First-principles data

HSE06 predicts that monoclinic barium bismuth oxide Ba2Bi2O7 (C2/m) has a calculated E_gap of 2.65 eV.
When unstrained Cu2CdSnS4 (tetragonal, I-42m) is measured, the band gap is 1.4 eV. r2SCANh predicts that stannite copper cadmium tin sulphide (+0.5% axial strain in the [100] direction) has a calculated E_gap of 1.04 eV.
SCAN0 predicts that Pb3P2Se6 (P-3) (-1% uniaxial strain along [1-100]) has a calculated E_gap of 2.10 eV.
HSE06 gives monoclinic chromium telluride Cr7Te8 (C2/m) a calculated E_gap of 0.00 eV.
HSE06+D3(BJ) gives monoclinic hafnium niobium telluride Hf2NbTe6 (C2/m) a calculated E_gap of 0.00 eV.
HISS predicts that orthorhombic palladium sulfide Pd3S (Cmcm) (uniaxial ε_[100] = +3%, ε_⊥ = 0) has a calculated E_gap of 0.00 eV.
When unstrained RhAsS (phase not stated) is measured, the band gap is 1.2 eV. HSE06 predicts that orthorhombic RhAsS (Pmn21) (with the lattice vectors of CoAsS) has a calculated E_gap of 0.99 eV.
r²SCAN gives monoclinic copper zinc silicide Cu2ZnSi2 (C2/m) ((001)-plane biaxial strain: +2%, cell clamped out of plane) a calculated E_gap of 0.00 eV.
GW (G0W0@r2SCAN) predicts that orthorhombic Ca2CdPBi (Cmc21) (-1.5% axial strain in the [100] direction) has a calculated E_gap of 0.95 eV.
TM predicts that HfSnPtSe6 (R3) (at 2 GPa) has a calculated E_gap of 0.61 eV.
r²SCAN predicts that rhombohedral intermetallic AgNi2Sn4 (R-3m) has a calculated E_gap of 0.00 eV.
HSE06+D3 gives triclinic C20H14N4 (P-1) (pressurized to 1.5 GPa) a calculated E_gap of 2.59 eV.
HSE06 predicts that monoclinic CsVAs2O7 (C2) (+3% equibiaxial strain in (010)) has a calculated E_gap of 3.31 eV.
r²SCAN gives orthorhombic Mg2SSe (Pmmn) a calculated E_gap of 2.60 eV.
HSE06+D3 gives HP1-silicon(IV) sulfide (P21/c) a calculated E_gap of 4.33 eV.
In experiments on C24H14N2O2S2 (P21/c), the optical gap is 1.8 eV (film, UV-Vis absorption). rVV10 predicts that monoclinic C24H14N2O2S2 (P21/c) has a calculated E_gap of 0.82 eV.